DFT results

formula	symmetry	functional	formation energy from the elements [eV atom⁻¹]	experiment
hexagonal strontium gallate	P6322, No. 182	HSE06 hybrid DFT	-2.23	-
GeBr5Cl	P1	rev-vdW-DF2	-0.42	-
Ca2CdSb2	Cmc21	HSE06 hybrid DFT	-0.91	-
Ba4N2ClF	R-3m	r²SCAN+rVV10	-1.84	-
cubic RaZrS3	Pm-3m, No. 221	r²SCAN+rVV10	-2.13	-
tetragonal CsPd5BiS2	P4/mmm, No. 123	DFT (PBEsol)	-0.50	-
monoclinic LiBiI4	P2/c, No. 13	r²SCAN+rVV10	-0.81	-
orthorhombic TcMn2B4	Immm, No. 71	r2SCAN meta-GGA	-0.34	-
LiZnAl3As4	P63mc	HSE06+D3	-0.52	-
monoclinic NaBi(IO3)4	Cc, No. 9	r²SCAN+rVV10	-0.71	-
tetragonal Na21Ba5B24	P4/mmm, No. 123	r2SCAN meta-GGA	-0.26	-
tetragonal LiPd2Cu	P4/mmm, No. 123	r2SCAN meta-GGA	-0.25	-
rhombohedral ErOCl	R-3m, No. 166	r²SCAN+rVV10	-3.57	formation enthalpy -1003 kJ/mol, or -3.464 eV/atom (powder, 298 K, oxide melt drop solution calorimetry)
Ge3Se2Br2	Cm	r²SCAN+rVV10	-0.33	-
trigonal TaNbC	P3m1, No. 156	r2SCAN meta-GGA	-0.64	-
fergusonite-type samarium orthotantalate	-	r2SCAN meta-GGA	-3.53	-
orthorhombic nitrosyl fluoride	Pnma, No. 62	r²SCAN+D4	-0.48	-
monoclinic NaAsS2	C2/c, No. 15	r²SCAN+rVV10	-0.70	-
tetragonal CaAu6Ge2	P4/mmm, No. 123	r2SCAN meta-GGA	-0.26	-
Na2Li2Cu4S5	R-3m	r²SCAN+rVV10	-0.84	-
tetragonal AgAuBr4	I4/mcm, No. 140	optB86b-vdW	-0.14	-
Na2TlAgF6	R3	HSE06 hybrid DFT	-2.13	-
rhombohedral Li7Mg4N5	R3m, No. 160	r2SCAN meta-GGA	-0.67	-
CsKCu2O2	Amm2	r²SCAN+rVV10	-1.05	-
monoclinic K3CuMo2O8	C2/c, No. 15	r2SCAN meta-GGA	-2.04	-
orthorhombic CsNaZrTe3	Cmcm, No. 63	r2SCAN meta-GGA	-1.08	-
cubic Cd3PbO	Pm-3m, No. 221	r²SCAN+rVV10	-0.22	-
CsCl-type TbTl	-	r2SCAN meta-GGA	-0.47	-
orthorhombic CaNiZn2	Cmcm, No. 63	r2SCAN meta-GGA	-0.27	-
orthorhombic Y7In3C2	Cmmm, No. 65	r2SCAN meta-GGA	-0.64	-
CsAlAs2	P42/mnm	r²SCAN+rVV10	-0.63	-
Rb4KF5	I4/m	r2SCAN meta-GGA	-2.88	-